Simulation summary

G0W0+BSE predicts that ZnHfN2 in P3m1, no. 156 (pressure: 5 GPa) has a real part of the complex refractive index at 589 nm with excitonic effects of 2.891.
HSE06+BSE predicts that sinoite (disilicon dinitride oxide) has a real part of the complex refractive index at 589 nm with excitonic effects of 1.919. Experimentally, it has a refractive index of 1.74 (at 589 nm, least principal value).
HSE06+BSE gives Lu2BiSbO6 in R3, no. 146 (under biaxial strain of -1% in the (0001) plane) a real part of the complex refractive index at 589 nm with excitonic effects of 2.438.
HSE06+BSE gives BaSrCa2I8 in Immm, no. 71 a real part of the complex refractive index at 589 nm with excitonic effects of 2.096.
HSE06+BSE predicts that Al4GaN5 in Immm (-3.6% biaxial strain in the (001) plane) has a real part of the complex refractive index at 589 nm with excitonic effects of 2.301.
HSE06+BSE gives 4H-SiC in P63mc a real part of the complex refractive index at 589 nm with excitonic effects of 2.648. As measured, SiC (P63mc) has a refractive index of 2.7 (4H, 298 K).
HSE06+BSE predicts that Rb2Cd2F4BrCl in I4mm, no. 107 (pressure: 2 GPa) has a real part of the complex refractive index at 589 nm with excitonic effects of 1.788.
HSE06+BSE predicts that KLiTe in P-6m2 has a real part of the complex refractive index at 589 nm with excitonic effects of 2.529.
HSE06+BSE predicts that Sr4SiGeO8 in F222, no. 22 (under +1.5% shear between [100] and [001]) has a real part of the complex refractive index at 589 nm with excitonic effects of 1.804.
HSE06+BSE gives Fr2CsK3I6 in C2/m, no. 12 a real part of the complex refractive index at 589 nm with excitonic effects of 1.924.
HSE06+BSE gives Sr2ZnO2Br2 in C2/m, no. 12 a real part of the complex refractive index at 589 nm with excitonic effects of 2.069.
HSE06+BSE gives Al3BN4 in P-43m, no. 215 (biaxially strained by +1% in the (110) plane, cell otherwise fixed) a real part of the complex refractive index at 589 nm with excitonic effects of 2.232.
HSE06+BSE gives rhombohedral double perovskite Ba2BiSbO6 a real part of the complex refractive index at 589 nm with excitonic effects of 2.412.
HSE06+BSE gives ilmenite-type magnesium metagermanate (-3% axial strain in the [0001] direction) a real part of the complex refractive index at 589 nm with excitonic effects of 1.908. In the lab, unstrained MgGeO3 (phase not stated) shows a refractive index of 1.741 (at 589 nm, least principal value).
G0W0+BSE predicts that CaHN in Pnma, no. 62 has a real part of the complex refractive index at 589 nm with excitonic effects of 2.206.
HSE06+BSE predicts that LiNbO3-type zinc metagermanate has a real part of the complex refractive index at 589 nm with excitonic effects of 2.077.